{"compound": "SrIn2O4", "space_group": "Pnma", "experiment": "band gap 3.6 eV (tunnel structure)", "method": "PBE0", "theoretical direct gap Eg^dir [eV]": 4.28}
{"compound": "211 MAX phase Ta2AlC", "experiment": "shear modulus 121 GPa (polycrystal, experiment), Young's modulus 292 GPa (211 MAX phase), Poisson's ratio 0.2 (211 MAX phase)", "method": "r²SCAN", "aggregate shear modulus [GPa]": 129, "effective isotropic Young modulus Y [GPa]": 321, "isotropic Poisson's ratio": 0.243, "C11 [GPa]": 359, "C12 [GPa]": 134, "C13 [GPa]": 134}
{"compound": "zinc-blende GaSb", "space_group": "F-43m", "method": "PET-OMat (a learned potential that was trained on PBE), at its own relaxed structure and not DFT's", "volume per atom [Å^3/atom]": 30.0}
{"compound": "La3CuO2S3", "space_group": "Pnma", "method": "MS2", "theoretical E_gap [eV]": 1.15}
{"compound": "Sr2CdGe2OS6", "space_group": "P-421m", "system": "on the r2SCAN structure", "experiment": "band gap 3.62 eV (tetragonal)", "method": "HSE06", "theoretical direct gap Eg^dir [eV]": 3.65}
{"compound": "Na2Ti6O13", "space_group": "C2/m", "system": "on the r2SCAN structure", "experiment": "band gap 3.5 eV (powder)", "method": "CAM-B3LYP", "theoretical direct gap Eg^dir [eV]": 7.78}
{"compound": "KIn(TeO3)2", "space_group": "Pnma", "experiment": "a = 13.304, b = 5.834, c = 8.251 Å (298 K, diffraction, on the paper's own axes)", "method": "HSE06+D3", "cell length a [Å]": 13.105, "lattice parameter b [Å]": 5.830, "lattice constant c [Å]": 8.069}
{"compound": "wurtzite BeO", "space_group": "P6_3mc", "experiment": "C33 494 GPa (bromellite, 298 K), C44 145 GPa (from X-ray data), C66 167 GPa (hexagonal)", "method": "GGA-PBE", "C33 [GPa]": 462, "C44 [GPa]": 137, "C66 [GPa]": 156}
{"compound": "Th3P4-type La3Se4", "method": "revPBE+D3", "magnetic moment per atom [μB/atom]": 0.00}
{"compound": "YNiC2", "space_group": "Amm2", "method": "GGA-PBEsol", "volume per atom [Å^3/atom]": 11.8}
{"compound": "FeOCl", "space_group": "Pmmn", "experiment": "volume 16.47 Å³/atom (diffraction)", "method": "PET-OMATPES (a learned potential that was trained on r2SCAN), at its own relaxed structure and not DFT's", "volume per atom [Å^3/atom]": 17.0}
{"compound": "C14 Laves phase NbFe2", "space_group": "P6_3/mmc", "method": "r2SCANh", "Nb spin magnetic moment ms [μB]": 0.49, "Fe spin magnetic moment ms [μB]": 2.93}
{"compound": "calcite CaCO3", "experiment": "static permittivity 8.67 (calcite)", "method": "r2SCAN+D4", "static dielectric constant κ": 8.6}
{"compound": "rhombohedral S", "space_group": "R-3", "experiment": "volume 24.10 Å³/atom (diffraction)", "method": "SCAN", "volume per atom [Å^3/atom]": 24.4}
{"compound": "NaCl-type GdN", "experiment": "volume 15.62 Å³/atom (diffraction)", "method": "r²SCAN", "volume per atom [Å^3/atom]": 15.4}
{"compound": "tetragonal TlSe", "experiment": "Debye temperature 180 K (tetragonal)", "method": "revPBE+D3", "longitudinal sound speed cl [km/s]": 2.37, "transverse sound velocity [km/s]": 1.35, "Debye characteristic temperature [K]": 146}